{"formula": "K2PtCl6-type Rb2TeCl6", "xc": "HSE06@PBE", "calculated minimum direct band gap [eV]": 3.588}
{"formula": "rhombohedral Bi (10-11)", "case": "15.1 Å film", "xc": "PBE+D4", "electron work function [eV]": 4.15, "expt.": "Bi (R-3m): work function = 4.17 eV (contact potential)"}
{"formula": "ScBiSSeTe", "case": "neutral Te-on-S antisite (next to 2 Bi and 4 Sc) in a sheet, 20-atom cell", "xc": "PBE", "remark": "doubtful", "E_vac − E_CBM [eV]": 4.82}
{"formula": "TaNbS2Te2", "sg": "P-6m2", "case": "neutral Nb interstitial, 24-atom cell", "xc": "PBE+D3(BJ)", "maximum host-atom displacement Δr_max [Å]": 0.188}
{"formula": "wurtzite GaSb", "sg": "P63mc", "case": "(10-10) surface, 7.5 Å film", "xc": "PBEsol", "calculated E_gap [eV]": 0.50, "expt.": "GaSb (P63mc): band gap = 0.84 eV (nanostructure, monochromated valence EELS onset)"}
{"formula": "trigonal ZrLi2F6", "case": "neutral missing lithium atom (VLi), 27-atom cell, from the pure elements", "xc": "PBEsol", "ΔEf [eV]": 7.45}
{"formula": "Ni2RuSi6 (10-10)", "sg": "No. 164", "case": "6.7 Å film", "xc": "BLYP", "remark": "doubtful: it includes the strain energy of another functional's geometry", "surface energy [J m-2]": 0.81}
{"formula": "rutile GeO2", "sg": "P42/mnm", "xc": "PET-OMat-S (machine-learned potential)", "volume [A^3/atom]": 9.8, "expt.": "volume = 9.20 Å³/atom (diffraction)"}